crystal; symmetry; measured; method; result
RhSnY4; C2/c; -; r2SCAN meta-GGA; site-projected magnetic moment of Rh -0.06 μ_B
F4MnNa; P21/c; ordered moment 3.52 μB (for Mn, 4 K, neutron powder diffraction); r²SCAN+U; site-projected magnetic moment of Mn 3.28 μ_B
TiMnB; P-62m; -; r2SCAN meta-GGA; "site-projected magnetic moment of Ti -0.36 μ_B; site-projected magnetic moment of Mn 2.07 μ_B"
La2Pt3Al9; C2/c; -; r2SCAN meta-GGA; site-projected magnetic moment of La 0.09 μ_B
Bi2IrSc6; P-62m; -; r2SCAN meta-GGA; site-projected magnetic moment of Ir 0.12 μ_B
Co3FeHf4; I4/mmm; -; r2SCAN meta-GGA; "site-projected magnetic moment of Hf -0.24 μ_B; site-projected magnetic moment of Fe 1.32 μ_B"
LaCrMoO6; P-31c; -; r²SCAN+U; "site-projected magnetic moment of Cr 2.40 μ_B; site-projected magnetic moment of Mo 0.09 μ_B"
F8NpPu2; C2/m; -; r2SCAN meta-GGA; "site-projected magnetic moment of Np 3.52 μ_B; site-projected magnetic moment of Pu 4.84 μ_B"
K4Np3PuS8; R-3m; -; r²SCAN+rVV10; "site-projected magnetic moment of Np 3.65 μ_B; site-projected magnetic moment of Pu 4.80 μ_B"
Mn5Co6Sb; Immm; -; r2SCAN meta-GGA; site-projected magnetic moment of Sb -0.06 μ_B
FeNi4Pt3; C2/m; -; r2SCAN meta-GGA; site-projected magnetic moment of Fe 3.23 μ_B
AmBaCaO6Sb; C2/c; -; r2SCAN meta-GGA; site-projected magnetic moment of Am 5.29 μ_B
LiIn2NpCl6; C2/m; -; r²SCAN+U; site-projected magnetic moment of Np 3.69 μ_B
La6CmO12; R-3; -; r2SCAN meta-GGA; μCm 4.64 μ_B
Pd2PtAu2; C2/m; -; r2SCAN meta-GGA; "site-projected magnetic moment of Pd 0.13 μ_B; site-projected magnetic moment of Pt 0.18 μ_B"
Fe6Ga; R-3m; -; r2SCAN meta-GGA; site-projected magnetic moment of Ga -0.11 μ_B
BaCo2O8P2; R-3; -; r²SCAN+U; site-projected magnetic moment of Co 2.63 μ_B
Fe5Ga; Cmmm; -; r2SCAN meta-GGA; site-projected magnetic moment of Ga -0.12 μ_B
Co3NNi; Pm-3m; -; r2SCAN meta-GGA; "site-projected magnetic moment of Co 1.61 μ_B; site-projected magnetic moment of Ni 0.78 μ_B; site-projected magnetic moment of N 0.14 μ_B"
MnNbS4; P2/m; -; r²SCAN+rVV10; "site-projected magnetic moment of Mn 3.39 μ_B; site-projected magnetic moment of Nb 0.22 μ_B"
CeIn4NaPd2; Amm2; -; r2SCAN meta-GGA; site-projected magnetic moment of Ce 1.02 μ_B
CaEuO8U2; R-3m; -; r2SCAN meta-GGA; "site-projected magnetic moment of Eu 6.26 μ_B; site-projected magnetic moment of U 0.30 μ_B"
BiCl6CrK; C2/c; -; r²SCAN+U+rVV10; site-projected magnetic moment of Cr 3.46 μ_B
C9H20ClO3PV; P-1; -; r²SCAN+rVV10; site-projected magnetic moment of V 0.68 μ_B
CsEuS3Zn; Cmcm; -; r²SCAN+rVV10; site-projected magnetic moment of Eu 6.31 μ_B
Fe7B3; P63mc; -; r2SCAN meta-GGA; site-projected magnetic moment of B -0.20 μ_B
CuLi4Mn3O16P4; Pm; -; r²SCAN+U; site-projected magnetic moment of Cu -0.70 μ_B
Br4RbU; C2/c; -; r²SCAN+U; site-projected magnetic moment of U 2.71 μ_B
Co6Ge2Zr3; Im-3m; -; r2SCAN meta-GGA; "site-projected magnetic moment of Zr -0.15 μ_B; site-projected magnetic moment of Co 1.62 μ_B; site-projected magnetic moment of Ge 0.03 μ_B"
Cu6FeO8; Fm-3m; -; r²SCAN+U; site-projected magnetic moment of Fe 4.08 μ_B
Br8PuSr2Tl; P2/m; -; r²SCAN+U; site-projected magnetic moment of Pu 4.81 μ_B
GeO6V2; P-1; -; r²SCAN+U; site-projected magnetic moment of V 0.80 μ_B